compound; symmetry; system; theory; result; expt.
cubic aluminum arsenide; -; neutral O interstitial, 32-atom supercell; DFT-r2SCAN; "theoretical largest energy gap near the Fermi level 1.651 eV; theoretical occupied-unoccupied gap 1.651 eV"; undoped AlAs (F-43m): band gap 2.23 eV (4 K)
In4Sn5; C2/m; -; DFT-r2SCAN; ΔHf 0.12 eV atom⁻¹; -
Cu2SiTe4; I-42m; neutral Cu vacancy defect, 35-site supercell, all Δμ = 0 relative to the elemental phases; SevenNet-0 (machine-learned potential); energy of formation 0.43 eV; -
In6HgTe4; P-1; -; MS-PBEl; theoretical E_gap 0.00 eV; -
fluorite-type cobalt disilicide; Fm-3m; Ti dopant on a Co site, 1 out of 8; DFT-HSE06; energy of substitution 1.18 eV; -
In6AlN7; R3m; Sn dopant on an Al site, 1 out of 4; PET-MAD-S 1.6 (machine-learned potential); energy of substitution 1.97 eV; -
Be8Hf3Zr; Fmmm; -; DFT-r2SCAN; atomic volume 13.2 Å^3/atom; -
B2NP; R3m; -; PET-MAD-S 1.6 (machine-learned potential); ΔHf -0.41 eV atom⁻¹; -